Calculated properties

Sc16Ge15NbO56 in R-3m by r²SCAN (remark: the magnetic order is undecided) => largest atomic magnetic moment 0.42 μ_B, saturation magnetization 0.01 T
ZrMnIr in Cmcm, #63 by r²SCAN => largest atomic magnetic moment 3.25 μ_B, saturation magnetization 0.03 T, absolute DOS spin polarization at EF 1 %, energy gain of the FM state over the most stable alternative spin configuration -70 meV per magnetic atom
ScNb2O6 in P42/mnm by r²SCAN => largest atomic magnetic moment 0.19 μ_B, saturation magnetization 0.00 T, absolute DOS spin polarization at EF 0.00 %, energy gain of the FM state over the most stable alternative spin configuration -12 meV per magnetic atom
Ni7SnP2 in I4/mmm, #139 by r²SCAN => largest atomic magnetic moment 0.05 μ_B, saturation magnetization 0.03 T, absolute DOS spin polarization at EF 1 %
Sc4CoAs in Pnma, #62 by r²SCAN (remark: the magnetic order is undecided) => largest atomic magnetic moment 0.44 μ_B, saturation magnetization 0.12 T, absolute DOS spin polarization at EF 23 %, energy gain of the FM state over the most stable alternative spin configuration 1 meV per magnetic atom
Li2MnSiO4 in Pmn21 by r2SCAN+U => largest atomic magnetic moment 4.08 μ_B, saturation magnetization 0.00 T, energy gain of the FM state over the most stable alternative spin configuration -5 meV per magnetic atom
Sc4Co3Ru in P4/mmm, #123 by r²SCAN => largest atomic magnetic moment 1.25 μ_B, saturation magnetization 0.00 T, absolute DOS spin polarization at EF 0.00 %
ScZrMnCo3 in R3m, #160 by r²SCAN => largest atomic magnetic moment 2.92 μ_B, saturation magnetization 0.71 T, absolute DOS spin polarization at EF 34 %, energy gain of the FM state over the most stable alternative spin configuration 64 meV per magnetic atom
MgNi6Ga6 in Immm by r²SCAN (remark: the magnetic order is undecided) => largest atomic magnetic moment 0.12 μ_B, saturation magnetization 0.04 T, absolute DOS spin polarization at EF 20 %, energy gain of the FM state over the most stable alternative spin configuration 1 meV per magnetic atom
antiperovskite Mn3GaC by optB86b-vdW (remark: the magnetic order is undecided) => largest atomic magnetic moment 1.21 μ_B, saturation magnetization 0.86 T, absolute DOS spin polarization at EF 41 %, energy gain of the FM state over the most stable alternative spin configuration 4 meV per magnetic atom; vs observed: ordered moment = 1.54 μB (powder, for Mn, 150 K, neutron diffraction), saturation moment per atom = 0.852 μB (cubic perovskite, ferromagnetic cubic phase)
BiCu3Ni4O12 in Im-3, #204 by r²SCAN => largest atomic magnetic moment 0.92 μ_B, saturation magnetization 0.25 T, absolute DOS spin polarization at EF 100 %, energy gain of the FM state over the most stable alternative spin configuration 19 meV per magnetic atom
EuPd2Al in Pnma, #62 by r²SCAN (remark: the magnetic order is undecided) => largest atomic magnetic moment 6.73 μ_B, saturation magnetization 1.05 T, absolute DOS spin polarization at EF 38 %, energy gain of the FM state over the most stable alternative spin configuration 2 meV per magnetic atom
Sr16AgCo7Te8O48 in P-1, #2 by r2SCAN+U (remark: the magnetic order is undecided) => largest atomic magnetic moment 2.61 μ_B, saturation magnetization 0.02 T, energy gain of the FM state over the most stable alternative spin configuration -14 meV per magnetic atom
Mn2Os7 in P-3m1, #164 by r²SCAN => largest atomic magnetic moment 2.45 μ_B, saturation magnetization 0.27 T, absolute DOS spin polarization at EF 32 %, energy gain of the FM state over the most stable alternative spin configuration 16 meV per magnetic atom
ScTiP in P4/nmm, #129 by r2SCAN+rVV10 (remark: the magnetic order is undecided) => largest atomic magnetic moment 0.13 μ_B, saturation magnetization 0.10 T, absolute DOS spin polarization at EF 13 %, energy gain of the FM state over the most stable alternative spin configuration 4 meV per magnetic atom
YbMn2Sb2 in P-3m1 by r²SCAN => largest atomic magnetic moment 4.20 μ_B, saturation magnetization 0.00 T, absolute DOS spin polarization at EF 0.00 %, energy gain of the FM state over the most stable alternative spin configuration -218 meV per magnetic atom; vs observed: ordered moment = 3.6 μB (for Mn, give or take 0.1, by neutron diffraction)
åkermanite-type Ba2MnGe2O7 by r2SCAN+U => largest atomic magnetic moment 4.07 μ_B, saturation magnetization 0.00 T, energy gain of the FM state over the most stable alternative spin configuration -2 meV per magnetic atom
TlAg7(P2O7)4 in P1, #1 by r²SCAN (remark: the magnetic order is undecided) => largest atomic magnetic moment 0.44 μ_B, saturation magnetization 0.04 T, energy gain of the FM state over the most stable alternative spin configuration -17 meV per magnetic atom
Ca7CuV8O16 in C2/m, #12 by r2SCAN+U => largest atomic magnetic moment 2.18 μ_B, saturation magnetization 0.01 T, absolute DOS spin polarization at EF 2 %, energy gain of the FM state over the most stable alternative spin configuration -110 meV per magnetic atom
MgRuB in Pnma, #62 by r²SCAN (remark: the magnetic order is undecided) => largest atomic magnetic moment 0.09 μ_B, saturation magnetization 0.03 T, absolute DOS spin polarization at EF 20 %, energy gain of the FM state over the most stable alternative spin configuration 2 meV per magnetic atom
Ti3ZnO in Pm-3m, #221 by r2SCAN+rVV10 => largest atomic magnetic moment 0.37 μ_B, saturation magnetization 0.00 T, absolute DOS spin polarization at EF 0.00 %, energy gain of the FM state over the most stable alternative spin configuration -9 meV per magnetic atom
Ti7Ta8VC16 in P-1, #2 by r²SCAN (remark: the magnetic order is undecided) => largest atomic magnetic moment 0.63 μ_B, saturation magnetization 0.00 T, absolute DOS spin polarization at EF 0.00 %, energy gain of the FM state over the most stable alternative spin configuration -3 meV per magnetic atom
GdMg2Cu in Cmcm by r²SCAN (remark: the magnetic order is undecided) => largest atomic magnetic moment 7.22 μ_B, saturation magnetization 0.00 T, absolute DOS spin polarization at EF 0.00 %, energy gain of the FM state over the most stable alternative spin configuration -1 meV per magnetic atom
VSe5 in Cmcm, #63 by r2SCAN+D4 => largest atomic magnetic moment 1.23 μ_B, saturation magnetization 0.00 T, absolute DOS spin polarization at EF 0.00 %, energy gain of the FM state over the most stable alternative spin configuration -8 meV per magnetic atom